Simulation summary

ZnMoF6 in R-3, (11-20) face, 13.0 Å film; GAM (remark: doubtful: it includes the strain energy of another functional's geometry); surface energy 0.57 J/m2
LaHf2Ir2 in I4/mmm, Pt incorporated on the Ir sublattice, 5.56% Pt; optPBE-vdW; density of states within about 0.4 eV of the Fermi level 0.804 states/eV per atom
Zr4CN3 in P-3m1, (11-20) face, 4.8 Å film; HISS; calculated band gap 0.00 eV
MnCoZn2 in P4mm, Cu incorporated on the Zn sublattice (next to 4 Co and 8 Zn), 1 in 16; SOGGA; density of states within about 0.4 eV of the Fermi level 0.778 states/eV per atom; spin polarisation near the Fermi level -22.32 %; net spin moment of the cell 5.428 μB; largest spin moment on one atom 2.995 μB
RuCu3Al6 in P3m1; HSEsol; density of states within about 0.4 eV of the Fermi level 0.176 states/eV per atom
CrB2 in P63/mmc, neutral B vacancy (site 1 of 3), 48-atom cell, B-rich; HSE06 (remark: doubtful: it includes the strain energy of another functional's geometry); formation energy 1.54 eV
AlB2-type YbB2, O incorporated on the B sublattice, 1 in 36; MACE-MPA-0 (machine-learned potential) (remark: doubtful: it relaxed to a cell whose proportions differ from the given one's by over 8%); substitution energy -2.93 eV
Co2Ge in Pnma, (100) surface, 7.4 Å film; r2SCAN; mean distance to the nearest neighbour 2.357 Å; distance between the film's outermost nuclei 6.487 Å; shortest distance between two atoms 2.305 Å
Ba3SSe2 in C2/c; MS0; calculated widest gap near the Fermi level 2.585 eV; calculated gap between filled and empty levels 2.585 eV
Sr3GeO5 in I4/mcm, B incorporated on the Ge sublattice, 1 in 4; PBEsol; net spin moment of the cell 1 μB; largest spin moment on one atom 0.154 μB
HgSb2 in I4_1/amd, (110) face, 4.1 Å film; rMS-RPBEl (remark: doubtful: it includes the strain energy of another functional's geometry); surface energy 0.03 J/m2
ordered Hf0.5Ti1.5Ga in Pmc2_1, neutral Ti-on-Ga antisite defect (next to 1 Hf and 8 Ti), 24-atom cell, from the pure elements; r²SCAN-L (remark: doubtful: it includes the strain energy of another functional's geometry); formation energy 1.90 eV
Ba2ZnS3 in Pnma, neutral vacancy on the S sublattice (site 2 of 3), 48-atom cell; PBEsol; calculated widest gap near the Fermi level 0.917 eV; calculated gap between filled and empty levels 0.278 eV; vs measured: undoped Ba2ZnS3 (Pnma): band gap 3.18 eV (powder, optical absorption spectrum)
TiPt5, film, in (100) orientation,, about 10 Å thick, with Ir for the outermost Pt; vdW-DF-cx; density of states within about 0.2 eV of the Fermi level 1.169 states/eV per atom
TiRu2Al in P4/mmm, (110) face, 8.5 Å film; PBEsol; surface energy 2.66 J/m2
Mg4Rh3Cu in I4/mmm, (100) surface, 10.9 Å film; PBEsol; work function 4.19 eV